Computed values

According to M06-SX, AuWZr2 (space group P4/mmm) has a calculated band-gap energy of 0.00 eV.

At the QSGW level, rock-salt TlCl (space group Fm-3m) (-2% biaxial strain in the (110) plane) shows a calculated band-gap energy of 3.90 eV. In the lab, unstrained TlCl (Pm-3m) shows a band gap of 3.22 eV (indirect).

According to r2SCAN, Fe7Ni5 (space group Pmm2) has a calculated band-gap energy of 0.00 eV.

At the HSE06 level, BAl6P2As5 (space group Imm2) (-0.5% biaxial strain in the (001) plane) shows a calculated band-gap energy of 1.46 eV.

According to PBEsol, Pt3Ti3Ge2Si (space group Imm2) (-1.6% biaxial strain in the (001) plane) has a calculated band-gap energy of 0.84 eV.

According to LAK, scandium orthotantalate (space group P2_1) has a calculated band-gap energy of 3.83 eV.

According to PBEsol, RhFe4La2B4 (space group Fmmm) has a calculated band-gap energy of 0.00 eV.

According to PBEsol+D3, SrSe2 (space group Pnma) (remark: doubtful: the k-mesh, or the interpolation on it, may be too coarse) has a calculated band-gap energy of 0.00 eV.

According to HSE06, Mo2SSe2Te (space group P3m1) (+1% biaxial strain in the (0001) plane) has a calculated band-gap energy of 0.69 eV.

At the r2SCAN level, Al12Rh3Ir (space group Imm2) (+1.8% shear strain between [100] and [001]) shows a calculated band-gap energy of 0.00 eV.

At the HISS level, SnCu2Sr2Ge3 (space group Amm2) shows a calculated band-gap energy of 0.00 eV.

According to PBEsol, 211 MAX phase AlNb2C has a calculated band-gap energy of 0.00 eV. When it is measured, the band gap is 0 eV (a metal, no gap).

At the PBEsol level, CuZn3S4 (space group P-43m) (+1% uniaxial strain along [111]) shows a calculated band-gap energy of 0.00 eV.

At the r2SCAN level, SbFeO3 (space group R3c) (remark: not the ground state) shows a calculated band-gap energy of 0.98 eV.

According to vdW-DF2, Al4Pt2Cr (space group R-3m) has a calculated band-gap energy of 0.00 eV.

At the HSE06 level, Cd2CaAsSb (space group P3m1) (on the lattice of CaMg2AsSb) shows a calculated band-gap energy of 0.50 eV.

At the HSEsol level, Si3GeC2 (space group Cmc21) (+0.5% uniaxial strain along [100]) shows a calculated band-gap energy of 1.74 eV.

According to PBEsol+DMFT, Cd3Pd4 (space group R-3) has a calculated band-gap energy of 0.00 eV.

At the BEEF-vdW level, AlMo4Ti (space group C2/m) (+0.75% uniaxial strain along [001]) shows a calculated band-gap energy of 0.00 eV.

According to HSE06, Ni3PtSr2 (space group R-3m) has a calculated band-gap energy of 0.00 eV.

According to r2SCANh, lead hafnium oxide (space group I4/mcm) has a calculated band-gap energy of 3.30 eV. In experiments on PbHfO3 (perovskite, Pbam), the band gap is 3.4 eV (optical measurement).

According to r2SCANh, Ba2CdSeO6 (space group Fm-3m) has a calculated band-gap energy of 1.48 eV.

According to LDA, montroydite (mercury monoxide) (space group Pnma) (-2.4% biaxial strain in the (010) plane) has a calculated band-gap energy of 1.46 eV. When unstrained HgO (Pnma) is measured, the band gap is 2.19 eV (photoconductivity).

At the HSE06 level, Np2Te5 (space group P4_2/nmc) shows a calculated band-gap energy of 0.00 eV.

According to GW (G₀W₀@HSE06), PtZrS4 (space group P2/m) (+1% uniaxial strain along [001]) has a calculated band-gap energy of 1.85 eV.

At the HSE06 level, TaW5Mo (space group Fmm2) (-1.5% biaxial strain in the (001) plane) shows a calculated band-gap energy of 0.00 eV.

According to PBEsol, SnPb4Se2Te3 (space group Imm2) (+4.5% biaxial strain in the (010) plane) has a calculated band-gap energy of 0.42 eV.

According to HSE06, Mg2HgS2Te (space group P3m1) (+1% uniaxial strain along [0001]) has a calculated band-gap energy of 0.36 eV.

According to HSE06+D3, CCl3F3Ge (space group C2/m) has a calculated band-gap energy of 6.45 eV.

At the HSE06 level, SiGe4 (space group R-3m) (at 3 GPa) shows a calculated band-gap energy of 0.95 eV. Experimentally, Ge0.8Si0.2 (diamond, random alloy, Fd-3m) at ambient pressure has a band gap of 0.85 eV (300 K).

According to r2SCAN+D3(BJ)-ATM, Tl3K2 (space group I4/mmm) has a calculated band-gap energy of 0.00 eV.

At the rVV10 level, niobium(IV) sulfide (space group P6_3/mmc) shows a calculated band-gap energy of 0.00 eV. As measured, NbS2 (2H, P63/mmc) has a band gap of 0 eV (a metal, no gap).